{"formula": "plutonium chloride (PuCl3)", "sg": "No. 176", "case": "biaxially strained by +3% in the (0001) plane", "experimental value": "unstrained PuCl3 (P63/m): volume = 24.99 Å³/atom (diffraction)", "xc": "DFT (r2SCAN)", "volume [Å³ per atom]": 26}
{"formula": "LiSr2NS", "sg": "P4/mmm", "xc": "PET-OMat-S (machine-learned potential)", "volume [Å³ per atom]": 21}
{"formula": "zinc vanadium oxide (ZnVO3)", "sg": "No. 63", "xc": "HISS", "volume [Å³ per atom]": 14}
{"formula": "Sn4S7Se", "sg": "R3m", "xc": "PET-OMat-S (machine-learned potential)", "volume [Å³ per atom]": 25}